Computed values

Q: What does DFT-PBEsol give for rhombohedral CaCuF6 (R-3, no. 148)?
A: The degree of spin polarisation around E_F is 99.94 % and the maximum local spin moment is 0.487 Bohr magnetons.

Task: estimate the DFT-PBEsol result for rhombohedral Mn3Cr5Fe3Si5 (R3m, no. 160) (biaxially strained by +1.5% in the (0001) plane) (remark: doubtful).
Answer: cell volume per atom 11.3 Å³ per atom

Task: estimate the SOGGA11-X result for monoclinic CuF3 (C2/m, no. 12) (+4.5% shear, axes [010] and [001]).
Answer: Im(ñ) at 589 nm 0.000

Task: estimate the SevenNet-l3i5 (machine-learned potential) result for monoclinic ordered Cs0.5Rb0.5Au3Se2 (Cm, no. 8).
Answer: cell volume per atom 26.7 Å³ per atom

In the lab, unstrained Cu2MnGeS4 (Pmn21) shows an ordered moment of 4.3 μB (for Mn, neutron diffraction).
Task: estimate the DFT (LDA) result for Cu2MnGeS4 (I-42m) (+2% biaxial strain in the (001) plane).
Answer: electronic density of states near the Fermi level (within about 0.2 eV) 0.093 states/eV per atom, degree of spin polarisation around E_F -3.18 % and maximum local spin moment 4.147 Bohr magnetons

Task: estimate the DD-RSH-CAM result for LaAlWO6 (P312).
Answer: calculated bandgap energy 5.74 eV

Task: estimate the GAM result for trigonal Bi4As2Se3 (P-3m1, no. 164) (+1.5% [1-100] uniaxial strain, lateral dimensions fixed).
Answer: calculated E_g^dir 0.496 eV

Task: estimate the DFT-PBEsol result for monoclinic LiFeBr2I2 (C2, no. 5) (ε_biax = +1.5% in the (001) plane, all other strains zero) (remark: doubtful).
Answer: hole effective mass (harmonic mean over directions) 1.655 mₑ

Q: What does DFT-PBEsol give for monoclinic Al6AsP5 (Cm, no. 8)?
A: The heat of formation is -0.55 eV atom⁻¹.

Experimentally, YAl3B4O12 (R32) at ambient pressure has an optical gap of 7.5 eV (ultraviolet transmission cutoff).
Task: estimate the hybrid DFT (HSE06) result for YAB (YAl3B4O12) (R32) (at 16 GPa).
Answer: calculated E_g^dir 7.624 eV

Task: estimate the rev-vdW-DF2 result for trigonal TeS2 (P-3m1, no. 164).
Answer: bulk modulus 32 GPa

Task: estimate the DFT-PBEsol result for orthorhombic ordered Sn0.6Ge0.4 (Imm2, no. 44) (uniaxial strain ∥ [001]: -1.5%).
Answer: cell volume per atom 29.5 Å³ per atom

Task: estimate the BEEF-vdW result for orthorhombic Sc2MnNi2 (Immm, no. 71) (remark: not the ground state).
Answer: total magnetic moment per atom 0.65 μB/atom

Q: What does hybrid DFT (HSE06) give for tetragonal Ga4SnSb2Se (I-42m, no. 121)?
A: The cell volume per atom is 28.0 Å³ per atom.

Q: What does DFT (r2SCAN) give for monoclinic PbMg2SeTe2 (Cm, no. 8)?
A: The cell volume per atom is 34.7 Å³ per atom.

Task: estimate the DFT-PBEsol result for trigonal SrMoTeO6 (P312, no. 149).
Answer: hole effective mass (harmonic mean over directions) 1.467 mₑ